First-principles data

| crystal | space group | system | functional | remark | result | experiment |
|---|---|---|---|---|---|---|
| La3BiAl4O12 | Im-3m, no. 229 | - | DFT (PBEsol) | - | formation energy -3.13 eV atom⁻¹ | - |
| Ti3CN2(100) surface | P21/m, no. 11 | slab thickness = 15.7 Å | DFT (LDA) | - | mean density of states in a window of roughly ±0.2 eV centred on EF 0.416 states/eV per atom | - |
| CrFeB2(010) surface | Pmc21, no. 26 | slab thickness = 4.1 Å | PET-OMat-S (machine-learned potential) | - | surface energy per unit area 3.11 J/m^2 | - |
| MgZnO2 | P3m1, no. 156 | - | HSE06@PBE | - | calculated minimum direct energy gap 3.588 eV | MgZnO2 (alloy, P63mc): band gap 4.5 eV (film) |
| NiAs-type IrSn | P63/mmc | (10-10) surface, 10.4 Å film | DFT (PBE) | doubtful: it includes the strain energy of another functional's geometry | surface energy per unit area 1.17 J/m^2 | - |
| layered LiCoO2(11-20) surface | - | slab thickness = 7.0 Å | RPBE | - | surface energy per unit area 1.96 J/m^2 | - |
| SrS | - | (001) film, about 9 Å thick | optB88-vdW | - | EA 1.67 eV | - |
| orthorhombic KCNS | - | phosphorus-for-nitrogen substitution (P_{N}), 1 of 8 replaced | r2SCANh | - | calculated largest spacing between adjacent energy levels near the Fermi level 3.679 eV; calculated electronic gap between occupied and empty levels 3.679 eV | - |
| ZrTiO4 | I-4m2, no. 119 | silicon-for-titanium substitution (Si_{Ti}), 1 of 5 replaced | DFT (PBE) | - | lattice constant a 3.888 Å; c 10.14 Å; mean dopant-site bond length (CN = 6) 1.845 Å; volume change per atom -2.234 % | - |
| MoTaTe4 | P-6m2, no. 187 | neutral tellurium vacancy defect (Vac_{Te}) (next to 3 Mo), supercell size: 24 atoms, reference: pure elements | revPBE | doubtful: it includes the strain energy of another functional's geometry | formation enthalpy 2.61 eV | - |
| InMo7 | Im-3m, no. 229 | - | PET-OMat-S (machine-learned potential) | - | formation energy 0.22 eV atom⁻¹ | - |
| GeSi11 | P3m1, no. 156 | neutral silicon vacancy defect (Vac_{Si}) (site 9 of 11), 36-atom supercell | rVV10 | - | net spin magnetisation per cell 0.095 Bohr magnetons; largest atomic spin magnetic moment 0.008 Bohr magnetons | - |
| HfTiN(100) surface | Pmn21, no. 31 | slab thickness = 7.9 Å | DFT (LDA) | - | work function φ 3.47 eV | - |
| PtGe2(010) surface | Pnnm, no. 58 | slab thickness = 12.4 Å | revPBE | doubtful: it includes the strain energy of another functional's geometry | surface energy per unit area 1.08 J/m^2 | - |
| LiBe2PbGe | P4/nmm, no. 129 | arsenic-for-germanium substitution (As_{Ge}), 1 of 6 replaced | DFT (PBE) | - | substitution energy E_sub -0.11 eV | - |
| WMo3Te8 | Pm, no. 6 | - | DFT (r2SCAN) | doubtful: it includes the strain energy of another functional's geometry | formation energy -0.21 eV atom⁻¹ | - |
| Cu3SbSe4 | I-42m | Cd substituting for Cu (site 1 of 2), 8.33% Cd | DFT (PBEsol) | doubtful: the average over energy may be far from the value at the Fermi level itself, and can even change the other way | mean density of states in a window of roughly ±0.4 eV centred on EF 0.416 states/eV per atom | - |
| 2H-TaS2 | P63/mmc | sheet, 2 layers | r2SCAN+D3(BJ) | - | average distance from each atom to its closest neighbor 2.466 Å; distance between the outermost atomic planes 9.168 Å; average interlayer spacing 6.061 Å | - |
| coloradoite (HgTe) | - | (110) surface plane, slab thickness = 11.7 Å | DFT (PBEsol) | doubtful: it includes the strain energy of another functional's geometry | surface energy per unit area 0.19 J/m^2 | - |
| Mg3ZnO4 | Cmmm | Al substituting for Zn, 1 in 4 | DFT (PBE) | - | lattice constant a 6.046 Å; unit-cell edge length b 8.581 Å; c 3.031 Å; mean dopant-site bond length (CN = 6) 2.003 Å; volume change per atom 0.982 % | - |
| LiH2OCl | Cmcm | - | SevenNet-0 (machine-learned potential) | - | cell volume per atom 11.5 Å³/atom | volume 11.10 Å³/atom (diffraction) |
| In2AlP3 | P3m1 | neutral F interstitial, 24-atom cell, from the pure elements | DFT (r2SCAN) | - | formation enthalpy -2.55 eV | - |
| hexagonal GeO2(0001) surface | - | slab thickness = 15.2 Å | DFT (PBEsol) | - | average distance from each atom to its closest neighbor 1.747 Å; film thickness measured between the outermost atomic centers 12.66 Å; min. internuclear distance 1.738 Å | - |
| MgAl3B8 | P6/mmm, no. 191 | neutral aluminum vacancy defect (Vac_{Al}) (site 2 of 2), supercell size: 48 atoms, reference: pure elements | DFT (PBEsol) | doubtful: it includes the strain energy of another functional's geometry | formation enthalpy 0.43 eV | - |
| H4Pb2CuO4Br2 | P4mm | - | SevenNet-0 (machine-learned potential) | - | formation energy -1.02 eV atom⁻¹ | - |
| Sc2O3 | - | (0001) surface slab, ~7 Å thick | rSCAN | doubtful | EA 3.49 eV | - |
| moganite (SiO2) | - | (001) surface plane, slab thickness = 3.4 Å | DFT (PBEsol) | - | ionization potential (IP) 8.41 eV | SiO2 (amorphous): ionisation energy 9.4 eV |
| InAl3GaSb5 | Pm | - | DFT (PBEsol) | doubtful: the k-mesh, or the interpolation on it, may be too coarse | lattice constant a 7.612 Å; unit-cell edge length b 4.419 Å; c 18.12 Å; conventional-cell β 97.89 deg | - |
| LiScTe2 | R3m, no. 160 | - | hybrid DFT (HSE06) | - | calculated band-gap energy 2.09 eV | - |
| Ru9Hg3BC2 | P-3m1, no. 164 | - | SevenNet-0 (machine-learned potential) | - | formation energy 0.38 eV atom⁻¹ | - |
| InGaAsBi | R3m, no. 160 | - | DFT (PBEsol) | - | incompressibility 48 GPa | - |
| Li2AuGa(110) surface | F-43m, no. 216 | slab thickness = 8.7 Å | optB88-vdW | - | mean density of states in a window of roughly ±0.2 eV centred on EF 0.305 states/eV per atom | - |